Computed values

## InAlTe₃ (R3̄, no. 148)
PBEsol results
formation energy: -0.28 eV/atom

## Sn₂CGe (R3m, no. 160)
PBE results
density: 5.880 g/cm³
mean distance to the nearest neighbour: 2.344 Å
lattice constant a: 3.961 Å
lattice constant c: 20.08 Å
mean distance from the Sn site to its first shell of neighbours: 2.331 Å

## Cu₂NCl (C2, no. 5)
PET-OMAD-S (machine-learned potential) results
lowest optical phonon at the zone centre (negative if imaginary): 93.75 cm⁻¹

## Al₄AsN₃ (Cm, no. 8)
r²SCAN results
density of states within about 0.2 eV of the Fermi level: 0.026 states/eV per atom

## spinel Sn3N4 (Fd-3m), at 3 GPa
PBE results
volume: 13.4 Å³/atom

## Zr₃Mo₃GaSn (R3, no. 146), at p = 6 GPa
PBEsol results
lattice constant a: 7.342 Å
lattice constant c: 8.883 Å
density: 9.010 g/cm³
mean distance to the nearest neighbour: 2.611 Å
shortest distance from Sn to its first shell of neighbours: 2.855 Å
longest distance from Sn to its first shell of neighbours: 2.963 Å

## MgSnBi₂ (R3m, no. 160)
PET-MAD-S 1.6 (machine-learned potential) results
lowest optical phonon at the zone centre (negative if imaginary): 17.30 cm⁻¹

## ordered HfS₀.₅Se₁.₅ (P3m1, no. 156)
r²SCAN results
computed band gap: 0.57 eV
measured: HfS0.5Se1.5 (alloy, P-3m1): band gap 1.35 eV (300 K, optical absorption edge)

## PbRu₂SnO₆ (P4/mmm, no. 123)
HSE06 results
computed band gap: 0.00 eV

## Ba₃TaTi₂O₉ (P4/mmm, no. 123)
PBE results
formation energy: -3.05 eV/atom

## W4S7Se (Pm), -2.4% biaxial strain in the (001) plane
HSE06@PBE results
computed smallest direct gap: 1.674 eV

## Fe2Pt3Pd3 (P4mm), on the lattice of Fe2Pt3Ni3
PBEsol results
density of states within about 0.2 eV of the Fermi level: 1.076 states/eV per atom
spin polarisation near the Fermi level: -44.97 %
largest spin moment on one atom: 3.018 μB

## diopside (CaMgSi₂O₆), +2% biaxial strain in (001), no Poisson relaxation
LDA results
mean distance to the nearest neighbour: 1.735 Å
shortest distance from Ca to its first shell of neighbours: 2.321 Å
longest distance from Ca to its first shell of neighbours: 2.756 Å

## ordered K₁.₅Li₁.₅Bi (P6̄m2, no. 187)
HSE06+D4 results
computed smallest direct gap: 0.624 eV

## CdI2-type MgI₂
r2SCAN+D3(BJ) results
bulk modulus: 17 GPa

## ordered InAg₂Cl₂.₅Br₀.₅ (P3m1, no. 156), (101̄0) in-plane biaxial strain of +2%
SevenNet-0 (machine-learned potential) results
energy relative to the unstrained cell: 1.497 meV/atom
mean in-plane stress, positive in tension: 0.384 GPa

## Ge₃ZrSn₂O₉ (P3̄m1, no. 164)
PBEsol results
electron effective mass: 0.45 m_e

## Hf₂CSi (R3̄m, no. 166), +2% biaxial strain in (0001), no Poisson relaxation
PBE results
mean in-plane stress, positive in tension: 6.562 GPa

## CoSnS₃ (R3c, no. 161), NSP calculation
PBEsol results
remark: doubtful: it includes the strain energy of another functional's geometry
energy relative to the ferromagnetic start: -12.81 meV per Co atom

## ordered Ga₀.₅Al₀.₅Bi (P4̄m2, no. 115), with the lattice vectors of GaAlSb₂
PBE+D3 results
computed band gap: 0.00 eV

## InGaNAs (Pm, no. 6), +0.5% [010] uniaxial strain
PBEsol results
density of states within about 0.2 eV of the Fermi level: 0.103 states/eV per atom
energy relative to the unstrained cell: 0.112 meV/atom
uniaxial stress, positive in tension: 0.521 GPa

## ordered Cd₀.₅Mg₀.₅Cl₂ (C2/m, no. 12)
BLYP+D3 results
formation energy: -1.93 eV/atom

## HfO₂ (P4₂/nmc, no. 137)
PBEsol results
volume: 10.9 Å³/atom
measured: HfO2 (P21/c): volume 11.53 Å³/atom (diffraction)

## MgCoPtO₄ (Imma, no. 74)
PBE+U results
largest spin moment on one atom: 2.680 μB